First-principles data

ordered ZnGe<sub>0.5</sub>Si<sub>0.5</sub>N<sub>2</sub> in Pc, no. 7; HSE06@PBE; computed min. direct gap 3.873 eV
Li2Co3TaO8 in R-3m, -1% uniaxial strain along [0001]; DFT-PBEsol; electron effective mass m* 2.23 m₀
cubic SrTiO3 in Pm-3m, -2% uniaxial strain along [001]; TPSS; computed bandgap energy 2.1 eV; vs observed: unstrained SrTiO3 (perovskite, Pm-3m): band gap 3.1 eV (indirect)
BiAl3O6 in Cm; MACE-MPA-0 (machine-learned potential); V/N 12 A^3/atom
ordered Hf<sub>0.25</sub>Ti<sub>0.75</sub>O<sub>2</sub> in C222, no. 21, under 8 GPa; DFT-PBEsol (remark: doubtful); harmonic mean of the directional hole effective masses 2.027 m₀
LaLuAl2O6 in P21/c, on the lattice of YLuAl2O6; HSE03; computed min. direct gap 4.757 eV
NiCuAl<sub>2</sub> in Imm2, no. 44, under uniaxial strain of +0.5% in the [001] direction; DFT-PBEsol (remark: doubtful); mean lateral strain ε<sub>lat</sub> -0.135 %
cubic lead hafnate in Pm-3m, no. 221; PET-MAD-S 1.6 (machine-learned potential); V/N 14 A^3/atom; vs observed: PbHfO3 (Pbam): volume 14.10 Å³/atom (100 K, diffraction)
KLaHf<sub>2</sub>O<sub>6</sub> in I-42m, no. 121, under uniaxial strain of +3% in the [001] direction; MACE-MPA-0+D3(BJ) (machine-learned potential); strain-induced change in total energy 9.053 meV atom⁻¹; uniaxial tensile stress (negative in compression) 6.871 GPa
YBi<sub>2</sub>O<sub>4</sub>Cl in P4/mmm, no. 123, +2.25% equibiaxial strain in (110); DFT-PBEsol; lowest q = 0 optical phonon frequency ν<sub>opt</sub> (minus sign if imaginary) 51.82 cm-1; average high-frequency dielectric constant 5.626; isotropically averaged refractive index n(λ → ∞) 2.372
Cr<sub>2</sub>OSeBr<sub>2</sub> in Pmm2, no. 25; rev-vdW-DF2; formation energy from the elements -0.9 eV per atom
Sn<sub>3</sub>GeSi<sub>8</sub> in Cm, no. 8, under uniaxial strain of +1% in the [010] direction; PET-OMAD-S (machine-learned potential); strain-induced change in total energy 0.690 meV atom⁻¹; uniaxial tensile stress (negative in compression) 0.942 GPa